[optB86b-vdW] AlCoMn2 [#216], sheared by +1.5% between the [110] and [001] axes (remark: doubtful: the run may have ended in a false, metastable or unconverged electronic or spin state): largest single-site spin moment (m_max) = 2.851 μB
[r2SCAN+rVV10] CaFeOS [#4], (100) plane strained biaxially by -2.4%: largest single-site spin moment (m_max) = 3.169 μB
[PBE0] Ba2MnO6Te [#225], (001) plane strained biaxially by -1.5% (remark: not the ground state): largest single-site spin moment (m_max) = 4.394 μB, elastic strain energy = 4.059 meV/atom, average of the two in-plane principal stresses (tension taken as positive) = -3.236 GPa [experiment: unstrained Ba2MnO6Te (Fm-3m): ordered moment = 4.34 μB (for Mn, 2.1 K, neutron powder diffraction)]
[HSE06] CoInO4 [#14]: largest single-site spin moment (m_max) = 0.749 μB